Simulation summary

BaSrO2 (space group P4/mmm) | DFT-r2SCAN | heat of formation: -2.81 eV/atom
simple cubic Sb | DFT-PBE (remark: doubtful) | DOS within ~0.2 eV of E_F: 0.517 states/eV per atom | energy per atom referenced to the R3̄m structure: 64.84 meV/atom
SrSnO3 (space group Imma) | DFT (LDA) (remark: doubtful: it includes the strain energy of another functional's geometry) | heat of formation: -2.57 eV/atom
Sr2NbInO6 (space group Fm-3m) | HSE06@PBE | calculated minimum direct band gap: 5.633 eV
iridium nickel germanide (IrNiGe₂) (space group Pmn2₁), -2% (001) biaxial strain | DFT-PBEsol | cell parameter a: 3.511 Å | b: 5.225 Å | c-axis length: 6.187 Å | ρ_calc: 11.59 g cm⁻³ | average nearest-neighbour interatomic distance: 2.396 Å | shortest Ge–neighbor distance in the first coordination shell: 2.391 Å
titanium nitride (TiN), using the InN cell parameters | LAK | DOS within ~0.2 eV of E_F: 0.666 states/eV per atom | mean Fermi velocity ⟨v_F⟩: 4.963 10⁵ m/s
zirconium oxide (ZrO₂) (space group P4₂/nmc), +2% (110) biaxial strain | DFT-PBEsol | calculated E_gap: 3.95 eV [experimental value: unstrained ZrO2 (tetragonal, P42/nmc): band gap = 5.8 eV]
MgSiO3 (space group C2/m) | rigid-ion Morse (force field) | lowest ω_opt(Γ) (< 0 if imaginary): 150.2 cm-1
Sb2STe2 (space group P3m1) | PBE+D3(BJ) | heat of formation: -0.18 eV/atom
hexagonal Ag₂O (space group P3̄m1), +1.5% (0001) biaxial strain | DFT-PBEsol (remark: without LO-TO splitting) | highest phonon wavenumber at q = 0 (without LO–TO splitting): 323 cm-1 [experimental value: unstrained Ag2O (Pn-3m): highest zone-centre phonon = 540 cm⁻¹ (powder, 300 K, far-infrared absorption)]
ordered In₀.₅Ga₀.₅N (space group P3m1), +1.5% (101̄0) biaxial strain | GFN1-xTB (tight binding) | E_strain: 3.289 meV/atom | average in-plane stress (tensile positive): 2.321 GPa
ordered Hf₁.₅Zr₀.₅N (space group Amm2) | PET-MAD-S 1.6 (machine-learned potential) | heat of formation: -1.39 eV/atom
barium calcium zirconium oxide (Ba₂CaZr₃O₉) (space group P3̄m1) | DFT-PBEsol | conduction-band effective mass: 0.49 m_e
W3MoO12 (space group P4mm), at 8 GPa | DFT-PBE (remark: doubtful) | hole effective mass m_h* harmonically averaged over directions: 1.621 m_e
Ruddlesden-Popper Sr2ZrO4 (space group I4/mmm), -0.8% uniaxial strain along [001] | HSE06@PBE | calculated minimum direct band gap: 5.240 eV
Al2SeS (space group P-3m1) | HSE06@PBE | calculated E_gap: 1.96 eV
lead zirconium hafnium oxide (Pb₂ZrHfO₆) (space group Fm3̄m) | DFT-PBE | conduction-band effective mass: 0.26 m_e
MoB (space group I41/amd) | PET-MAD-S 1.6 (machine-learned potential) | atomic volume: 10.3 Å3/atom [experimental value: volume = 10.23 Å³/atom (diffraction)]
3C-SiC (space group F-43m), at 5 GPa | LAK | calculated minimum direct band gap: 5.550 eV [experimental value: SiC (3C, F-43m) at ambient pressure: smallest direct gap = 6.0 eV (298 K)]
TiSiC₂ (space group P6₃mc), -4.5% axial strain along [11̄00] at fixed cross-section | GLLB-SC | conduction-band effective mass: 0.49 m_e
Li2GaAlO4 (space group C2/m), +1.5% biaxial strain in the (010) plane | DFT-PBEsol | hole effective mass m_h* harmonically averaged over directions: 1.138 m_e | E_strain: 3.264 meV/atom | average in-plane stress (tensile positive): 4.460 GPa
Ba2BiTaO6 (space group Pmm2) | DFT-PBEsol | calculated minimum direct band gap: 2.185 eV [experimental value: Ba2BiTaO6 (R-3): band gap = 3.2 eV (film, 40 nm, optical absorption)]
niobium sulfide (Nb₂S₅) (space group P2/m), under an applied pressure of 7.5 GPa | PET-OMat-S (machine-learned potential) | atomic volume: 22.2 Å3/atom
intermetallic Cu₅NiSn₂ (space group Pmm2) | DFT-PBE | cell parameter a: 4.338 Å | b: 5.412 Å | c-axis length: 4.862 Å | ρ_calc: 8.930 g cm⁻³ | average nearest-neighbour interatomic distance: 2.628 Å | shortest Sn–neighbor distance in the first coordination shell: 2.673 Å